Calculated properties

1. RuCoAl (I4mm): GGA-PBE formation energy per atom -0.3 eV atom⁻¹
2. NaLiBa₂Pd₂H₆ (P-3m1): HSE calculated bandgap energy 2.2 eV
3. PbSiN₂ (P3m1): LDA (VWN) calculated min. direct gap 1.193 eV
4. Ge₃C (P-4m2): r²SCAN (remark: doubtful: it includes the strain energy of another functional's geometry) formation energy per atom 0.5 eV atom⁻¹
5. Nb₂CN (P3m1), ε_biax = +1.5% in the (0001) plane: GGA-PBEsol volume 13 Å^3/atom
6. HgCd₂S₂Se (Imm2): PW91 harmonic mean of the directional hole effective masses 0.117 m0
7. CsTlI₂ (P4/mmm): GW (G0W0 from PBE) calculated bandgap energy 4.1 eV
8. V2W3 (C2/m), +3.6% uniaxial strain along [001]: GGA-PBEsol distance from vanadium to the furthest atom in its first coordination sphere 3.103 Å, mean transverse strain ε_trans -1.202 %
9. LiBiF₄ (R-3m): PBE+D3 formation energy per atom -2.6 eV atom⁻¹
10. anatase titanium(IV) oxide, ε_biax = +2% in the (001) plane: r²SCAN min. optical phonon freq. at Γ (imag. as negative) 88.71 1/cm
11. ScCu₂AlO₄ (P-3m1): r²SCAN c33 487.4 GPa, c44 28.99 GPa, ν_VRH 0.336, isotropic aggregate VP 7.111 km/s, aggregate shear-wave velocity VS 3.537 km/s, θD from elastic constants 526.4 K
12. LaPbAlTiO₆ (F-43m): r²SCAN volume 12 Å^3/atom
13. As₂SeTe₂ (R-3m): PBE+D4 (remark: doubtful: the gap is so narrow that the bands may be inverted) harmonic mean of the directional hole effective masses 0.119 m0
14. PdNb₂Te₆, two-dimensional (2D) nanosheet, in-plane strain: +0.75%, biaxial: GGA-PBEsol density of states within about 0.2 eV of the Fermi energy 0.297 states/eV per atom, elastic strain energy 0.736 meV/atom, mean in-plane stress (σxx + σyy)/2 (negative in compression) 0.510 N/m
15. Cd₃In₂SiO₈ (Cm): LAK volume 14 Å^3/atom
16. K₄SrSe₂I₂ (P4/mmm): GGA-PBEsol formation energy per atom -1.3 eV atom⁻¹
17. CaSnSe₂ (R-3m): GGA-PBE a-axis lattice constant 4.262 Å, lattice parameter c 21.10 Å, density 4.753 g/cm3, average nearest-neighbor distance 3.009 Å, smallest first-neighbour distance of calcium 2.992 Å, distance from calcium to the furthest atom in its first coordination sphere 2.992 Å
18. Fe3Co2Ni (P4/mmm), -3% biaxial strain in the (001) plane: PET-OMat-S (machine-learned potential) elastic strain energy 2.735 meV/atom, mean in-plane stress σ∥ (positive = tensile) -0.467 GPa
19. TaNbCN (P-6), ε_biax = +1.5% in the (11-20) plane: r²SCAN density of states within about 0.4 eV of the Fermi energy 0.326 states/eV per atom
20. Ti₃TaSi₈ (Cm), ε_[010] = +3.6%, uniaxial: SevenNet-l3i5 (machine-learned potential) volume 15 Å^3/atom
21. galena (lead monosulfide), ε_biax = +0.75% in the (001) plane: revPBE calculated min. direct gap 0.594 eV [lab value: unstrained PbS (rocksalt, Fm-3m): smallest direct gap 0.41 eV (300 K, direct)]
22. wurtzite SiGe (P6₃mc): r²SCAN G_Hill 62.71 GPa, isotropic Young's modulus in the Voigt–Reuss–Hill (VRH) scheme 150.9 GPa, c11 178.3 GPa, c12 45.51 GPa, c13 27.78 GPa
23. Mg₂ZnO₃ (I4/mmm), ε_[100] = +1.6%, uniaxial: SevenNet-0 (machine-learned potential) volume 10 Å^3/atom
24. titanium disulphide (P-3m1): PBE+D3(BJ) (remark: without LO-TO splitting) maximum zone-center phonon frequency (no LO-TO splitting) 382 1/cm
25. LuScTa₂O₈ (C2), -3% biaxial (001) strain at constant perpendicular cell length: GGA-PBE (remark: doubtful) conduction-band effective mass 1.55 m0
26. Mg₃Pb₂SiCl₁₈, two-dimensional (2D) nanosheet: HSE06@PBE calculated min. direct gap 2.904 eV
27. monoclinic Ba₂BiTaO₆, ε_biax = -0.5% in the (100) plane: GGA-PBEsol elastic strain energy 0.813 meV/atom, mean in-plane stress σ∥ (positive = tensile) -1.462 GPa
28. beta-cristobalite silicon(IV) oxide (I-42d), ε_biax = +1% in the (001) plane: GGA-PBE (remark: without LO-TO splitting) maximum zone-center phonon frequency (no LO-TO splitting) 1108 1/cm [lab value: unstrained SiO2 (P42/mnm): highest zone-centre phonon 966.2 cm⁻¹ (Raman)]
29. sodium tetrathioantimonate (I-43m), applied [001]–[110] shear of +4.5%: GW (G0W0 from PBE) calculated bandgap energy 3.3 eV
30. Al₆TeO₁₂ (R-3): GGA-PBEsol (remark: without LO-TO splitting) maximum zone-center phonon frequency (no LO-TO splitting) 786 1/cm
31. wurtzite germanium carbide (P6₃mc), at 4.5 gigapascals: r2SCAN+D3(BJ) volume 12 Å^3/atom
32. Bi₂TeSe (P3m1), uniaxial strain ∥ [1-100]: -4.5%, transverse dimensions constant: PBE+D3(BJ) average nearest-neighbor distance 2.964 Å, smallest first-neighbour distance of bismuth 2.845 Å, distance from bismuth to the furthest atom in its first coordination sphere 3.334 Å